cubic AlCNi3 (space group Pm-3m), in the unit cell of MgCNi3 | DFT-PBE | mean NN distance: 2.068 Å | ⟨dNN⟩ (Al site, 12-fold coordination): 2.701 Å
orthorhombic AuNSr2 (space group Cmcm) | PET-MAD-S 1.6 (machine-learned potential) | volume per atom: 23.5 Å^3/atom; vs experiment: volume = 23.61 Å³/atom (diffraction)
hexagonal yttrium oxide (space group P6/mmm), initialized in the P321 phase | HSE06@PBE | calculated Eg: 3.58 eV; vs experiment: Y2O3 (cubic, Ia-3): band gap = 5.6 eV
hexagonal indium monotelluride (space group P6_3/mmc) | DFT (LDA) (remark: doubtful) | ⟨vF⟩: 6.962 10⁵ m/s
Pb2HfZrO6 (space group P4/mmm) | DFT-PBE | calculated Eg: 2.36 eV
rhombohedral BaF4Hg (space group R-3m), 4 GPa | DFT-PBE | calculated Eg^dir: 2.725 eV
cubic O6SnSr2Zr (space group Fm-3m) | DFT-r2SCAN | conduction-band effective mass: 0.38 m_0
NbW2MoS8 (space group Pmm2), -1% biaxial strain in the (010) plane | PBE+D3(BJ) | DOS within ~0.4 eV of EF: 0.232 states/eV per atom | strain energy: 3.150 meV atom⁻¹ | ⟨σ∥⟩ (tension positive): -2.861 GPa
monoclinic CN5Ti6 (space group C2/m) | optB88-vdW (remark: doubtful: it includes the strain energy of another functional's geometry) | ΔEf: -2.00 eV per atom
rhombohedral InO2Rb3 (space group R-3c) | HSE03 | calculated Eg: 0.42 eV
trigonal CdMgTe2 (space group P3m1), uniaxially strained by -3% along [11-20] | DFT (LDA) | mean lateral strain ε_lat: 1.013 %
ZrVSe4 (space group Pc), -0.8% biaxial strain in the (001) plane | SevenNet-l3i5 (machine-learned potential) (remark: doubtful: it relaxed to a cell whose proportions differ from the given one's by over 8%) | volume per atom: 21.2 Å^3/atom
monoclinic C2SiTa (space group Pm) | DFT-r2SCAN | ΔEf: -0.03 eV per atom
cadmium iodide, 2D form | DFT-HSE06 | calculated Eg: 3.49 eV
monoclinic AsNi2Sb (space group Cm) | PET-OMat-S (machine-learned potential) | volume per atom: 16.0 Å^3/atom
hexagonal HfRe2 (space group P6_3/mmc), (0001) plane strained biaxially by -0.75% | SevenNet-l3i5 (machine-learned potential) (remark: without LO-TO splitting) | highest optical phonon frequency at Γ: 279 1/cm
cubic AuPt7 (space group Fm-3m) | PET-OMAD-S (machine-learned potential) | bulk modulus: 245 GPa
hexagonal Au8BiIn3 (space group P-6m2) | vdW-DF-C09 | ΔEf: -0.02 eV per atom
Hf2Ta3C5 (space group R-3m), -2% biaxial strain in the (0001) plane | DFT-PBEsol | volume per atom: 11.1 Å^3/atom
trigonal AgF3Hg2 (space group P-3m1) | DFT-PBE | volume per atom: 16.0 Å^3/atom
orthorhombic SiTaV (space group Pnma) | DFT-PBE | ΔEf: -0.62 eV per atom
monoclinic N8PbSi5 (space group Pm) | MACE-MPA-0 (machine-learned potential) | isotropic shear modulus μ (Hill approximation): 70.87 GPa | Young's modulus (Voigt–Reuss–Hill average): 183.2 GPa | ν_VRH: 0.293 | polycrystalline longitudinal elastic wave velocity vl: 7.167 km s⁻¹ | aggregate shear-wave velocity VS: 3.880 km s⁻¹ | Debye temperature from elastic wave velocities: 569.8 K
rhombohedral Mn3Na2O8V (space group R-3m) | WC | DOS within ~0.4 eV of EF: 0.467 states/eV per atom | DOS spin polarization near EF: 14.00 % | maximum site-projected spin moment: 2.490 μ_B
PNbS4 (space group I-4) | DFT-r2SCAN | softest optical mode frequency at q = 0 (negative if unstable): 110.8 1/cm